First-principles data

ordered In₀.₅Ga₀.₅Te, ultrathin sheet by DFT (PBE) (remark: doubtful) → CBM depth below vacuum 4.1 eV
Ta3VS10 (P4mm), at 4 GPa by vdW-DF-cx (remark: doubtful) → largest single-site spin moment (m_max) 0.239 μ_B
cubic AgRb₂SbCl₆, +2.4% equibiaxial strain in (111), other strain components zero by PET-MAD-S 1.6 (machine-learned potential) → strain-induced change in total energy 6.169 meV per atom, average in-plane stress (σ_xx + σ_yy)/2 (tensile > 0) 1.293 GPa
Ba2TiPbO6 (Amm2), +3% biaxial strain in the (001) plane by r2SCAN meta-GGA (remark: doubtful) → m_h* (harmonic average over directions) 1.341 m_e, strain-induced change in total energy 20.16 meV per atom
ZnCd₂STe₂ (P3m1, trigonal) by r2SCAN+D3(BJ) → c33 93.89 GPa, c44 13.61 GPa, Hill-averaged Poisson ratio 0.367, aggregate compressional wave velocity V_P 3.480 km s⁻¹, S-wave velocity of the polycrystalline material 1.595 km s⁻¹, Debye temperature from elastic wave velocities 174.1 K
Zr10AlIn6Sn (P-31m) by AM05 → density of states within about 0.4 eV of the Fermi energy 0.984 states/eV per atom
ordered W₀.₅Mo₀.₅S₂ (P6̄m2, hexagonal), [11̄00] axis strained by +2%, remaining dimensions unchanged by PBE+D3(BJ) → lowest zone-center optical phonon frequency (negative if imaginary) 32.32 cm⁻¹, ⟨ε_∞⟩ 12.24, polarization-averaged long-wavelength refractive index 3.499
ordered Sc₀.₇₅In₀.₂₅N (C2/m, monoclinic), biaxial ε_∥ = +2%, (001) plane by SevenNet-0 (machine-learned potential) → strain-induced change in total energy 9.188 meV per atom, average in-plane stress (σ_xx + σ_yy)/2 (tensile > 0) 6.092 GPa
InPt₅As (P4/mmm, tetragonal), biaxial ε_∥ = +3%, (100) plane by MACE-MPA-0 (machine-learned potential) → strain-induced change in total energy 14.94 meV per atom, average in-plane stress (σ_xx + σ_yy)/2 (tensile > 0) 4.399 GPa
TaBiPb₂O₆ (Amm2, orthorhombic), biaxial ε_∥ = +1.6%, (001) plane by HSE06@PBE → calculated E_gap 2.8 eV
orthorhombic tridymite (silicon dioxide) (C222₁, orthorhombic) by GLLB-SC (remark: doubtful) → m_h* (harmonic average over directions) 2.630 m_e
ordered Mg₀.₅Zn₀.₅S (P4/mmm, tetragonal), in the unit cell of MgZnSe₂ by DFT (PBE) → avg. NN distance r_NN 2.721 Å, mean distance between the sulfur site and the 6 closest atoms 2.722 Å
Sn₂ZrSSe₅ (P3m1, trigonal) by r2SCAN+rVV10 (remark: doubtful: it includes the strain energy of another functional's geometry) → formation enthalpy -0.9 eV per atom
ordered RuGe₀.₅Si₀.₅ (P4/mmm, tetragonal), biaxial ε_∥ = -1%, (110) plane by r2SCAN meta-GGA → density of states within about 0.2 eV of the Fermi energy 0.148 states/eV per atom, strain-induced change in total energy 3.379 meV per atom, average in-plane stress (σ_xx + σ_yy)/2 (tensile > 0) -4.033 GPa
tetrafluorosilane (SiF₄) (I4/mmm, tetragonal), at 2 GPa by PBE+D3(BJ) → average electron effective mass 0.63 m_e
ordered Sn₀.₇₅Si₀.₂₅O₂ (Pmmm, orthorhombic), biaxial ε_∥ = -1%, (010) plane by rigid-ion Morse (force field) → mean atomic volume 11 Å^3/atom
CoFeNi (I4mm, tetragonal) by MEAM (force field) → mean atomic volume 11 Å^3/atom
Co₁₃Y₃Si₂ (P6/mmm, hexagonal) by DFT (PBE) → mean atomic volume 14 Å^3/atom
ZnNi₂Si (Fm3̄m, cubic), in the unit cell of Ni₂ZnGe by DFT (PBEsol) → incompressibility 152 GPa
wurtzite CdO (P63mc) by revPBE+D3(BJ) (remark: doubtful) → Voigt–Reuss–Hill shear modulus 13.50 GPa, Young's modulus (Voigt–Reuss–Hill average) 38.61 GPa, c11 121.9 GPa, c12 95.95 GPa, c13 82.79 GPa, c33 90.94 GPa
Sr₂RbAsBr₂ (P6̄m2, hexagonal) by DFT (PBEsol) → lowest zone-center optical phonon frequency (negative if imaginary) 40.14 cm⁻¹
ordered Zr₀.₅Ti₀.₅N (C2/m, monoclinic) by DFT-LDA → formation enthalpy -2.4 eV per atom
RuBiO₃ (R3c, rhombohedral) by SevenNet-0 (machine-learned potential) (remark: doubtful: it relaxed to a cell whose proportions differ from the given one's by over 8%) → mean atomic volume 13 Å^3/atom
ScMn2Si2 (Pbcm) by DFT (PBE) → formation enthalpy -0.6 eV per atom
AgYOSe (R3m, rhombohedral) by DFT (PBEsol) → mass density 6.687 g/cm³, avg. NN distance r_NN 2.440 Å, a-axis lattice constant 3.802 Å, c lattice constant 17.36 Å, mean distance between the selenium site and the 3 closest atoms 2.607 Å
AuIn3 (Immm) by MACE-MPA-0 (machine-learned potential) → Voigt–Reuss–Hill shear modulus 5.47 GPa, Young's modulus (Voigt–Reuss–Hill average) 15.73 GPa, Hill-averaged Poisson ratio 0.436, aggregate compressional wave velocity V_P 2.335 km s⁻¹, S-wave velocity of the polycrystalline material 0.785 km s⁻¹, Debye temperature from elastic wave velocities 90.58 K
ordered SrHf₀.₅Zr₀.₅O₃ (P4mm, tetragonal) by DFT (PBE) → average electron effective mass 0.60 m_e
ordered W₀.₅Mo₀.₅SSe (P6̄m2, hexagonal), biaxial ε_∥ = +1%, (0001) plane by GW (G₀W₀@PBE) → calculated E_gap 0.9 eV [expt.: W0.5Mo0.5SSe (alloy, P63/mmc): optical gap = 1.74 eV (nanostructure, UV-Vis absorbance)]
cubic PbZrO3 (Pm-3m) by r2SCAN meta-GGA → mean atomic volume 14 Å^3/atom [expt.: PbZrO3 (Pbam): volume = 14.27 Å³/atom (100 K, diffraction)]
Ge₃C (P4̄m2, tetragonal) by DFT-LDA → mean atomic volume 17 Å^3/atom
ordered Sr₀.₅Ca₀.₅HfO₃ (Fm3̄m, cubic) by SCAN → formation enthalpy -3.7 eV per atom
ordered Hf₀.₂₅Ti₀.₇₅O₂ (P2, monoclinic) by r2SCANh → calculated E_gap 4.0 eV